Simulation summary

[HSE06] hexagonal InGaO3 (space group P63/mmc): calculated band gap = 3.31 eV; vs experiment: InGaO3 (β-Ga2O3 type, C2/m): band gap 3.3 eV (approximate)
[r2SCAN] TiW (space group Cmmm): calculated band gap = 0.00 eV
[HSE06] Na5GaGe2 (space group P21/m): calculated band gap = 0.40 eV
[HSE06] minyulite (KAl₂(PO₄)₂F·4H₂O): calculated band gap = 7.05 eV
[HSE06] Al₄HfO₈ (space group C2/m): calculated band gap = 5.51 eV
[HSE06] Cu₄S₃Br (space group Pmn2₁): calculated band gap = 0.00 eV
[r2SCAN] Ga₂Si₂O₇ (space group P2₁/c): calculated band gap = 4.62 eV
[HSE06] ordered In₁.₅Ga₀.₅O₃ (space group R3̄): calculated band gap = 3.03 eV
[r2SCAN] Hf₃Ir₂In₃ (space group P6̄2m): calculated band gap = 0.00 eV
[HSE06] Ac2MnO5 (space group Pnma): calculated band gap = 3.93 eV
[HSE06] CaLa2Te4 (space group I-42d): calculated band gap = 1.84 eV
[DD-RSH-CAM] Ca2BN2Cl (space group Pnma): calculated band gap = 5.73 eV; vs experiment: band gap 3.99 eV (powder, diffuse reflectance)
[r2SCAN] NaNbS2 (space group P63/mmc): calculated band gap = 0.79 eV
[HSE06] Ba2CaB6O12 (space group R-3): calculated band gap = 6.96 eV; vs experiment: optical gap 6.97 eV (single crystal, UV transmission cutoff)
[r2SCAN] Ba2AuBi (space group Fm-3m): calculated band gap = 0.74 eV
[HSE06] LuBi(BO₃)₂ (space group R3̄): calculated band gap = 5.25 eV